Calculations on BaCuSF (P4/nmm) with HSE06+D3 yield a volume of 18.2 Å³ per atom. With BEEF-vdW, we obtain for shandite Co3Sn2S2 a longitudinal speed of sound of 4.83 km/s, a transverse speed of sound of 2.76 km/s and a Debye temperature of 360 K. Calculations on cadmium arsenide (I4_1/acd) with MS2 yield a volume of 25.2 Å³ per atom. In experiments on Cd3As2 (I41/acd), the volume is 25.36 Å³/atom (100 K, diffraction). With RPBE, we obtain for sodium bromate (P2_13) an isotropic shear modulus of 10.8 GPa, an isotropic Young's modulus of 26.8 GPa, an isotropic Poisson's ratio of 0.240, an elastic constant C11 of 30.8 GPa, an elastic constant C12 of 10.4 GPa and an elastic constant C13 of 10.4 GPa. When it is measured, the shear modulus is 16.68 GPa (cubic, single crystal, 298 K, Hill average of single-crystal constants, adiabatic, ultrasonic pulse), the Poisson's ratio is 0.263 (cubic, single crystal, 300 K, Hill average of single-crystal constants, adiabatic, ultrasonic pulse), the C11 is 54.5 GPa (cubic, single crystal, 298 K) and the C12 is 19.1 GPa (cubic, single crystal, 298 K).